Computed values

AlBN2 (Pm), +2.4% biaxial strain in the (100) plane by r²SCAN+rVV10 => length of lattice vector a 3.127 Å, cell length b 2.849 Å, lattice constant c 4.531 Å, volumetric mass density 2.806 g cm⁻³, mean NN distance 1.537 Å, minimum first-shell distance around B 1.366 Å
LiGaC (F4̄3m) by PBEsol on HSE06 bands + SOC => one-third of the trace of the electron mobility tensor at 300 K 518.0 cm2/V·s, p-type carrier mobility at 300 K (orientational average) 194.7 cm2/V·s
KAgSnCl₆ (P312) by DFT-r2SCAN => electron effective mass m* 0.97 m0
HfZnIn₂ (P4/mmm) by DFT-PBEsol => near-Fermi-level density of states (DOS, window half-width ≈ 0.2 eV) 0.319 states/eV per atom, G_VRH 51.89 GPa, Young's modulus (Voigt–Reuss–Hill average) 132.0 GPa, C11 159.7 GPa, C12 62.13 GPa, C13 66.07 GPa
InGa₂S₂Se (Cm) by rVV10 => bulk elastic modulus 27 GPa
Be₃Zn₃TeSe₅ (Cm) by DFT-r2SCAN => average distance between Te and its 4 nearest neighbours 2.511 Å, average distance between Se and its 4 nearest neighbours 2.366 Å
HfSi₅C₆ (R3), ε_biax = +3% in the (0001) plane by GW (G0W0 from PBE) => calculated lowest direct band-gap energy E_dir 2.907 eV
Cu3Ag (P-6m2) by DFT-PBEsol => bulk resistivity × MFP, directional mean 7.238 10⁻¹⁶ Ω m², in-plane ρ0 × λ (⊥ c) 6.965 10⁻¹⁶ Ω m², ρλ figure of merit for c-axis transport 7.855 10⁻¹⁶ Ω m², Poisson's ratio (Hill) 0.356, polycrystalline P-wave velocity 4.689 km s⁻¹, shear sound speed (polycrystalline) 2.215 km s⁻¹
RbCdYBr₅Cl (P1), uniaxial [001] strain of +2%, laterally clamped by DFT-r2SCAN => static dielectric constant κ 6.7
WRuNi₂ (I4̄m2) by DFT-PBEsol => near-Fermi-level density of states (DOS, window half-width ≈ 0.2 eV) 0.888 states/eV per atom, mean Fermi speed 2.792 10⁵ m/s
HfVSe2Te2 (P-6m2) by r²SCAN+rVV10 => calculated band gap 0.00 eV
pyrite-type SiO2 (Pa-3), at 3 GPa by vdW-DF3-opt1 (remark: without LO-TO splitting) => maximum zone-center phonon frequency (no LO-TO splitting) 813 cm^-1 [experiment: SiO2 (P42/mnm) at ambient pressure: highest zone-centre phonon = 966.2 cm⁻¹ (Raman)]
ScTe (P6̄m2) by DFT-r2SCAN => bulk elastic modulus 67 GPa
Mg₂Pd₂Al (Immm) by PET-OMat-S (machine-learned potential) => E_f -0.65 eV/atom
Al₄SiC₄ (P6₃mc), uniaxially strained by +1.5% along [112̄0] by PET-OMat-S (machine-learned potential) => strain-induced change in total energy 2.291 meV/atom, tension-positive uniaxial stress 4.271 GPa
YCuAg (C2/m) by DFT-PBEsol => near-Fermi-level density of states (DOS, window half-width ≈ 0.2 eV) 0.507 states/eV per atom, directionally averaged bare plasma frequency 4.208 eV, bulk resistivity × MFP, directional mean 15.09 10⁻¹⁶ Ω m²
Ni₅Ag (Cmmm) by PET-OMat-S (machine-learned potential) => E_f 0.15 eV/atom
Rb₅LiSOTe (P4mm) by DFT-r2SCAN => volumetric mass density 2.868 g cm⁻³, mean NN distance 2.702 Å, length of lattice vector a 5.841 Å, lattice constant c 10.35 Å, average Li-site bond length (first coordination sphere) 1.732 Å
KNaAu₂Te₂ (Amm2) by DFT-HSE06 => electron effective mass m* 0.46 m0
Ba₂ZrNbO₆ (Fm3̄m), at p = 4 GPa by DFT-PBEsol => near-Fermi-level density of states (DOS, window half-width ≈ 0.2 eV) 0.200 states/eV per atom
BaZnOSe (P3m1) by HISS+SOC (remark: without LO-TO splitting) => maximum zone-center phonon frequency (no LO-TO splitting) 547 cm^-1
Hg₃SSe₂ (P3m1), at p = 8 GPa by Stillinger-Weber (force field) => V/N 24.1 Å3/atom
MgV₂O₆ (C2/m), at p = 4 GPa by PET-MAD-S 1.6 (machine-learned potential) => directionally averaged lattice thermal conductivity κL at 300 K 5.670 W/mK, direction-averaged lattice contribution to the thermal conductivity at 300 K with every element isotopically pure 5.685 W/mK
AlInNb2O8 (Cm) by BEEF-vdW (remark: doubtful: it includes the strain energy of another functional's geometry) => E_f -2.53 eV/atom
marcasite FeTe2 (Pnnm), at 3 GPa by DFT-PBEsol => V/N 19.9 Å3/atom [experiment: FeTe2 (Pnnm) at ambient pressure: volume = 21.44 Å³/atom (diffraction)]
GeSe₂O₆ (P2₁/c), +1% biaxial strain in (100), no Poisson relaxation by DFT-r2SCAN => lowest ω_opt(Γ) (< 0 if imaginary) 76.73 cm^-1, relative permittivity εr (electronic contribution, averaged over directions) 3.292, directionally averaged long-wavelength refractive index 1.814
BaFeRuO6 (P312) by DFT-PBEsol (remark: doubtful) => bulk elastic modulus 103 GPa
PdInSn (P4₂/mmc) by DFT-PBEsol => intrinsic resistivity at 300 K 9.8 μΩ-cm
CdTi₅ (P6̄m2), at p = 10 GPa by DFT-HSE06 => lowest ω_opt(Γ) (< 0 if imaginary) 62.99 cm^-1
CaZrN2 (R-3m), at 3 GPa by DFT-PBEsol => lowest ω_opt(Γ) (< 0 if imaginary) 155.6 cm^-1, directionally averaged lattice thermal conductivity κL at 300 K 16.70 W/mK, κ_lat ⊥ c at 300 K 19.09 W/mK, κL along the c axis at 300 K 11.92 W/mK, direction-averaged lattice contribution to the thermal conductivity at 300 K with every element isotopically pure 17.29 W/mK
MoTi₅C₄Si₂ (P3m1) by DFT-r2SCAN => V/N 11.9 Å3/atom
MnNiCu (I4mm) by DFT-HSE06 => lowest ω_opt(Γ) (< 0 if imaginary) 193.9 cm^-1